How well do first-principles methods describe C4H4Br2O2 (Pbca)?

Volume
- calculated, r²SCAN+rVV10: 12.77 Å³/atom
- measured: 13.82 Å³/atom (298 K, diffraction)